Calculated properties

In the lab, NiSO4·H2O (C2/c) shows a bulk modulus of 60 GPa (monoclinic kieserite type (alpha), high-pressure crystallography). Calculations on NiSO4·H2O (C2/c) with LDA, Reuss's bound, as under hydrostatic pressure yield a bulk modulus B0 of 76 GPa.